Calculated properties

SbAsAg2Se4 (P2/m, no. 10) | LDA (remark: doubtful: it includes the strain energy of another functional's geometry) | excess enthalpy over a mechanical mixture of R-3m SbAgSe2 and R-3m AsAgSe2 10.90 meV atom⁻¹
(100) Ti2TaAl9 surface (C2/m, no. 12), t_film = 6.8 Å | HSE06 | DOS within ~0.2 eV of E_F 0.545 states/eV per atom
In3AlSe6 (Cm) | r2SCAN+D3(BJ) | lattice constant a 6.878 Å | lattice constant b 3.923 Å | c-axis length 19.32 Å
Mo4Co3 (P6/mmm, no. 191), vanadium substituting for Mo (14-fold site), x_V = 6.25% | r²SCAN | lattice constant a 4.726 Å | c-axis length 4.706 Å | mean dopant–neighbour distance over the 14 closest atoms 2.723 Å | volume change per atom -0.790 %
TaPt2, (001) film, about 10 Å thick | r²SCAN | workfunction 4.96 eV
TaRu5 (C2/c, no. 15), Ta_Ru[0] center (next to 10 Ru and 2 Ta), 36-atom simulation cell | WC | DOS within ~0.4 eV of E_F 0.988 states/eV per atom
Pt3Al (P4/mbm, no. 127) | PBEsol | lattice constant a 5.452 Å | c-axis length 7.832 Å | density 17.47 g/cm^3 | average nearest-neighbour interatomic distance 2.608 Å | Pt–neighbour distance averaged over the 12 closest atoms 2.755 Å [expt.: a = 5.465, c = 7.804 Å (GaPt3 type, powder XRD with LaB6 standard); Pt3Al (phase not stated): density 17.453 g/cm³ (X-ray)]
MgAu5Bi (P4/mmm, no. 123), Ag_Au center (12-fold site), 1 of 20 replaced | r2SCAN+SOC | DOS within ~0.4 eV of E_F 0.337 states/eV per atom
Y2CuGa (Fm-3m), (110) surface, 12.3 Å film | LDA (VWN) | theoretical energy band gap 0.00 eV
Fe7Ir (I4/mmm, no. 139), V_Ir[0] center, supercell size: 32 atoms, chemical potential limit: Ir-rich | SevenNet-l3i5 (machine-learned potential) | E_f 2.28 eV
BaSb (P-1, no. 2) | r²SCAN | lattice constant a 4.876 Å | lattice constant b 5.324 Å | c-axis length 6.769 Å | density 5.334 g/cm^3 | average nearest-neighbour interatomic distance 3.196 Å | mean nearest-neighbour (NN) separation for antimony 2.882 Å
CsAlF4 (P-62m), Zn substituting for Al, 1 in 6 | r2SCANh | theoretical largest spacing between adjacent energy levels near the Fermi level 7.541 eV | theoretical energy gap between occupied and unoccupied states 1.220 eV | net spin magnetisation per cell 1 μB | largest local magnetic moment (spin contribution) 0.283 μB
Sc2TiZn3 (P4/mmm, no. 123) | HSEsol | theoretical energy band gap 0.00 eV
HfZrGa2 (C2, no. 5) | HSE06 | DOS within ~0.4 eV of E_F 0.422 states/eV per atom
Np2SO (P4/mmm, no. 123) | r²SCAN | theoretical energy band gap 0.00 eV
NbW4 (C2/m, no. 12) | r²SCAN | volume per atom 16.2 Å³/atom
HfTiNi8 (P4/m, no. 83) | SevenNet-l3i5 (machine-learned potential) | modulus of rigidity (Hill average) 58.92 GPa | polycrystalline Young's modulus (Hill) 160.6 GPa | largest normal-mode wavenumber at the simulation cell's Brillouin-zone center 260.6 1/cm | excess enthalpy over a mechanical mixture of I4/m TiNi4 and I4/m HfNi4 1.666 meV atom⁻¹ | Poisson's ratio ν_H in the Hill approximation 0.363 | longitudinal sound speed in the polycrystalline material 5.330 km s⁻¹
cubic BaF2 (Fm-3m), (110) surface, 10.9 Å film | PBEsol+D3 (remark: doubtful: the pseudopotential, basis or grid may have caused an error) | ionization energy 5.99 eV
CaNiSi2, (11-20) surface slab, roughly 8 angstroms thick, using the ordered phase's crystallographic axes, outermost calcium atoms replaced by lanthanum | PBEsol | average nearest-neighbour interatomic distance 2.455 Å | thickness between the outermost atoms 5.984 Å | first-neighbor distance from a substitutional site to the film's host atoms 3.001 Å
MoOCl4 (I4) | rev-vdW-DF2 (remark: doubtful) | m_h* (harmonic average over directions) 5.402 m₀
Cs2V5O13 (I4mm, no. 107), Ne_i[0] center, 40-atom simulation cell | r²SCAN | maximum change in position of a host atom 0.017 Å
Mn5Fe5Ga2 (C2/m), Mo substituting for Fe (next to 3 Fe, 3 Ga and 6 Mn), 6.67% Mo | PBEsol (remark: doubtful) | DOS within ~0.4 eV of E_F 0.969 states/eV per atom | electron spin polarization in an energy window around E_F 6.62 % | net spin magnetisation per cell 22.57 μB | largest local magnetic moment (spin contribution) 1.846 μB
(100) SrAuIn surface (Pnma, no. 62), t_film = 3.8 Å | r2SCAN+SOC | DOS within ~0.2 eV of E_F 0.809 states/eV per atom
VRu2Zn (Fm-3m, no. 225) | vdW-DF-cx (remark: doubtful: it includes the strain energy of another functional's geometry) | E_form -0.18 eV atom⁻¹
CsRbAuCl (R3m, no. 160) | HSE06 | theoretical energy band gap 3.26 eV
Ca2CuGa3Al4 (C222, no. 21), Ge_Ga center (5-fold site), 1 of 9 replaced | r2SCAN+SOC | DOS within ~0.4 eV of E_F 0.256 states/eV per atom
(010) Sc3SiSe2 surface (C2/c, no. 15), t_film = 11.4 Å | HSE06 (remark: doubtful: it includes the strain energy of another functional's geometry) | E_surf 1.58 J/m2
(100) V8Ir surface (I4/mmm, no. 139), t_film = 4.4 Å | PBEsol | DOS within ~0.2 eV of E_F 1.842 states/eV per atom
(10-11) Ti2V4W3 surface (P-3m1, no. 164), t_film = 10.2 Å | PBEsol | DOS within ~0.2 eV of E_F 1.315 states/eV per atom | electron spin polarization in an energy window around E_F -3.21 % | largest local magnetic moment (spin contribution) 1.235 μB
Sr2AgGa (P4/mmm), (110) surface, 8.1 Å film | AM05 | workfunction 2.15 eV
Cu2InAlS4 (Fmm2, no. 42) | revM06 | median energy of optical transitions 8.904 eV
(010) ScO2 surface (C2/m, no. 12), t_film = 10.1 Å | PBEsol | E_surf 1.45 J/m2